Lu3ScTe6 in C2/m was studied in DFT-r2SCAN, where its magnetic moment per atom equals 0.00 μB per atom.
CuSi2P3 in Cmc21 was studied in HSE06+D3, where its magnetic moment per atom equals 0.00 μB per atom.
NdZnPO in R-3m was studied in DFT-r2SCAN (remark: 4f moments left out), where its magnetic moment per atom equals 0.00 μB per atom. Experimentally, it has a saturation moment per atom of 0.42 μB (trigonal rhombohedral bilayer triangular lattice, single crystal, in a saturating field, magnetization).
Nb5Sb2Te2 in C2/m was studied in DFT-r2SCAN, where its magnetic moment per atom equals 0.00 μB per atom.
Cd3IBr5 in Pmn2_1 was studied in DFT-r2SCAN, where its magnetic moment per atom equals 0.00 μB per atom.
Li2CeIBr5 in Cm was studied in r2SCAN+rVV10, where its magnetic moment per atom equals 0.00 μB per atom.
Within DFT-r2SCAN, YPt5P in P4/mmm is found to have a magnetic moment per atom of 0.00 μB per atom.
Rb2ZrAs2 in P-3m1 was studied in r2SCAN+rVV10, where its magnetic moment per atom equals 0.00 μB per atom.
Within DFT-r2SCAN, CaCu2Zn3 in P6/mmm is found to have a magnetic moment per atom of 0.00 μB per atom.
Within r2SCAN+rVV10, Rb2CS3 in Fmm2 is found to have a magnetic moment per atom of 0.00 μB per atom.
Li2CuCoO4 in P2/m was studied in r2SCAN+U, where its magnetic moment per atom equals 0.00 μB per atom.
Within r2SCAN+rVV10, LiSnBr3 in Cm is found to have a magnetic moment per atom of 0.00 μB per atom.
TaO2(ClO2) in P2_1/m was studied in r2SCAN+rVV10, where its magnetic moment per atom equals 0.00 μB per atom.
Within vdW-DF-cx, K4H3(OH) in Cm is found to have a magnetic moment per atom of 0.00 μB per atom.
ScP3O8F2 in C2 was studied in DFT-r2SCAN, where its magnetic moment per atom equals 0.00 μB per atom.
Sr2H2ICl in P4mm was studied in DFT-r2SCAN, where its magnetic moment per atom equals 0.00 μB per atom.
Ba2Sr2Ti3GeO12 in Pn-3m was studied in DFT-PBEsol, where its magnetic moment per atom equals 0.00 μB per atom.
Within DFT-r2SCAN, Zn14As2S17 in Cm is found to have a magnetic moment per atom of 0.00 μB per atom.
Within r2SCAN+D4, Y3Cl7 in P3m1 is found to have a magnetic moment per atom of 0.00 μB per atom.
Within DFT-r2SCAN, NbVB4 in Immm is found to have a magnetic moment per atom of 0.00 μB per atom.
Within r2SCAN+rVV10, SrGa2Al6 in P4/mmm is found to have a magnetic moment per atom of 0.00 μB per atom.
samarium dititanate in P2_1 was studied in DFT-r2SCAN (remark: 4f moments left out), where its magnetic moment per atom equals 0.00 μB per atom.
Within DFT-r2SCAN, NaTeO3 in Ima2 is found to have a magnetic moment per atom of 0.00 μB per atom.
LuSnSbO6 in P312 was studied in DFT-HSE06, where its magnetic moment per atom equals 0.00 μB per atom.
Within DFT-r2SCAN, strontium metavanadate in C2/m is found to have a magnetic moment per atom of 0.00 μB per atom.
SrAs2O6 in P-31m was studied in r2SCAN+rVV10, where its magnetic moment per atom equals 0.00 μB per atom.
Within r2SCAN+rVV10, ZnBe2I4Cl2 in Ibam is found to have a magnetic moment per atom of 0.00 μB per atom.
D019 lanthanum trialuminide was studied in r2SCAN+rVV10, where its magnetic moment per atom equals 0.00 μB per atom.
Within DFT-PBE, NaCd3 in Pm-3m is found to have a magnetic moment per atom of 0.00 μB per atom.
Within r2SCAN+rVV10, CaPb2I6 in P-31m is found to have a magnetic moment per atom of 0.00 μB per atom.
Within r2SCAN+rVV10, LiYCSe in P2_1/c is found to have a magnetic moment per atom of 0.00 μB per atom.
Rb2P3 in Fmmm was studied in r2SCAN+rVV10, where its magnetic moment per atom equals 0.00 μB per atom.